Crystal & Space group & Method & Remark & Result & observed \\
\hline
InAlCl$_{4}$ & P2$_{1}$/c, no. 14 & HSE & - & calculated smallest direct band-gap energy E$_{g}$,dir 4.87 eV & - \\
Li$_{4}$Ca$_{3}$F$_{10}$ & I4/mmm, no. 139 & r²SCAN & - & net magnetic moment μ 0.00 μ_B/atom & - \\
NaScS$_{2}$ & Fd$\bar{3}$m, no. 227 & HSE & - & calculated energy band gap 2.58 eV & - \\
LiAu$_{2}$Cl$_{3}$ & C222$_{1}$, no. 20 & an optimally tuned hybrid (PBE-based, with a spin-orbit correction) & - & calculated optimally tuned hybrid-functional separation between the lowest direct gap and the fundamental gap 0.00 eV & - \\
Rb$_{4}$NiO$_{3}$ & R3, no. 146 & r²SCAN & - & theoretical density 4.13 g/cm3; formation energy ΔE$_{cp}$ relative to the most competing phases 71 meV per atom; atomization energy per atom 3.16 eV/atom & - \\
Mg3ZnSe4 & Pm & HSEsol & - & formation energy from the elements -1.26 eV/atom & - \\
SrSi$_{2}$ & P4$_{3}$32, no. 212 & r2SCAN+rVV10 & - & net magnetic moment μ 0.00 μ_B/atom & - \\
Rh$_{3}$H$_{8}$ & Pm$\bar{3}$m, no. 221 & time-dependent LDA & - & TDDFT principal electron energy-loss peak position 24.5 eV & - \\
TmScTeS$_{2}$ & C2/m, no. 12 & r²SCAN & - & average volume per atom 26.9 Å³ per atom & - \\
CsMnO$_{2}$ & P4$_{1}$2$_{1}$2, no. 92 & r2SCAN+U & - & theoretical density 4.75 g/cm3; formation energy ΔE$_{cp}$ relative to the most competing phases 118 meV per atom; total DOS at the Fermi energy 0.19 per eV per atom & - \\
YbCu$_{3}$Mn$_{4}$O$_{12}$ & Im$\bar{3}$, no. 204 & r²SCAN & the magnetic order is undecided & net magnetic moment μ 0.45 μ_B/atom & - \\
CsB$_{2}$F$_{7}$ & P1, no. 1 & DD-RSH-CAM with spin-orbit coupling & - & calculated energy band gap 15.35 eV & - \\
Ca$_{3}$Mn$_{2}$N$_{2}$F$_{4}$ & R$\bar{3}$m, no. 166 & r²SCAN & - & theoretical density 3.85 g/cm3; formation energy ΔE$_{cp}$ relative to the most competing phases 76 meV per atom; atomization energy per atom 4.95 eV/atom & - \\
Li$_{4}$Al$_{3}$Hf$_{3}$O$_{12}$Cl & P$\bar{4}$3n, no. 218 & r²SCAN & - & formation energy from the elements -3.00 eV/atom & - \\
Sc3Co5Sb3 & Imm2 & GGA-PBE & - & net magnetic moment μ 0.28 μ_B/atom & - \\
Hg2BrCl & I4mm & r2SCAN+rVV10 & - & theoretical density 7.55 g/cm3; formation energy ΔE$_{cp}$ relative to the most competing phases 3 meV per atom; atomization energy per atom 1.68 eV/atom & - \\
Sc$_{4}$Zr$_{3}$O$_{12}$ & P$\bar{1}$, no. 2 & r²SCAN & - & formation energy from the elements -3.78 eV/atom & - \\
TlInBr$_{2}$ & Pmma, no. 51 & r²SCAN & - & formation energy from the elements -0.86 eV/atom & - \\
TiCrB$_{4}$ & Pmma, no. 51 & r²SCAN & - & calculated energy band gap 0.00 eV & - \\
Y3GaTe6 & Fdd2 & r2SCAN+rVV10 & - & average volume per atom 33.7 Å³ per atom & - \\
K4NiO4 & I-4 & r²SCAN & - & theoretical density 2.63 g/cm3; formation energy ΔE$_{cp}$ relative to the most competing phases 120 meV per atom; atomization energy per atom 3.35 eV/atom & - \\
Cs$_{2}$CdCl$_{4}$ & P2$_{1}$/m, no. 11 & GGA-PBE & - & net magnetic moment μ 0.00 μ_B/atom & - \\
Na2Sr(OH)2S·6H2O & Pm & r2SCAN+rVV10 & - & calculated smallest direct band-gap energy E$_{g}$,dir 2.79 eV & - \\
alpha-quartz GeO$_{2}$ & P3$_{1}$21, no. 152 & r2SCAN+U+rVV10 & - & average volume per atom 13.2 Å³ per atom & volume 13.53 Å³/atom (diffraction) \\